Calculated properties

Task: estimate the DFT-PBEsol result for GeSi3 [P3m1].
Answer: VRH shear modulus G 58.75 GPa, Young's modulus E in the Hill approximation 144.0 GPa, elastic stiffness constant C11 176.4 GPa, elastic stiffness constant C12 50.22 GPa and elastic stiffness constant C13 33.49 GPa

Q: What does DFT-PBEsol give for α-tantalum hemicarbide (+1% [0001] uniaxial strain)?
A: The ρph(300 K) in the ab plane is 16.46 μΩ-cm, the phonon-induced electrical resistivity in the c direction at room temperature is 13.43 μΩ-cm, the EPC constant λ is 0.178 and the electronic mean free path at room temperature is 17.80 nm.
In the lab, unstrained Ta2C (P-3m1) shows a resistivity of 49 μΩ cm (293 K).

Task: estimate the DFT-PBEsol result for 3R-copper indium oxide.
Answer: computed direct gap Eg,dir 0.781 eV

Task: estimate the DFT-PBEsol result for NaCl-type lanthanum phosphide.
Answer: bulk modulus B0 78 GPa
In the lab, LaP (Fm-3m) shows a bulk modulus of 67 GPa.

Q: What does DFT-PBEsol give for LaIr2 [Fd-3m] (remark: doubtful)?
A: The DOS near EF (about ±0.2 eV) is 0.536 states/eV per atom.

Q: What does DFT-PBE give for O1-lithium titanium disulfide?
A: The DOS near EF (about ±0.2 eV) is 0.534 states/eV per atom, the mean Fermi velocity ⟨vF⟩ is 3.556 10⁵ m/s, the direction-averaged Drude plasma frequency is 3.666 eV, the ωp (basal plane) is 4.332 eV, the Drude ħω_p (c-axis component) is 1.667 eV and the ρ × λ (directional average) is 14.78 10⁻¹⁶ Ω m².

Task: estimate the DFT-r2SCAN result for C54-titanium disilicide (+1.5% [010] uniaxial strain, lateral dimensions fixed).
Answer: DOS near EF (about ±0.2 eV) 0.343 states/eV per atom, direction-averaged Drude plasma frequency 5.333 eV and ρ × λ (directional average) 12.16 10⁻¹⁶ Ω m²
Experimentally, unstrained TiSi2 (Fddd) has a plasma energy of 4.2 eV (Drude fit to optical constants).

Task: estimate the DFT-PBEsol result for CsRbBr2 [P4/mmm].
Answer: theoretical density 3.604 g cm⁻³, average nearest-neighbor distance 3.518 Å, mean nearest-neighbour (NN) distance of rubidium for a coordination number of 6 3.519 Å and mean nearest-neighbour (NN) distance of cesium for a coordination number of 6 3.519 Å

Q: What does rSCAN give for GaAl2N3 [P3m1] ((0001) plane strained biaxially by -2%)?
A: The average volume per atom is 10.4 Å³/atom.

Q: What does DFT-PBEsol give for Rb2PtTe2 [Immm]?
A: The theoretical density is 6.034 g cm⁻³, the average nearest-neighbor distance is 3.028 Å, the lattice constant a is 4.001 Å, the b-axis length is 7.996 Å, the c is 10.69 Å and the average nearest-neighbor distance at the 2-coordinate Te site is 2.640 Å.

Task: estimate the DFT (LDA) result for SnGe [F-43m] (remark: doubtful).
Answer: DOS near EF (about ±0.2 eV) 0.020 states/eV per atom

Task: estimate the DFT-PBEsol result for WTaGe2Si2 [P4/mmm].
Answer: ν (Hill average) 0.185, longitudinal wave speed cL in a polycrystal 6.114 km s⁻¹, polycrystalline shear wave velocity 3.802 km s⁻¹ and θD from elastic constants 510.8 K